First-principles data

compound	symmetry	measured	method	calculated min. direct gap [eV]
Ag2 Ge1 S3	Cmc21	smallest direct gap = 2.13 eV (powder, UV-vis diffuse reflectance)	optB88-vdW	0.51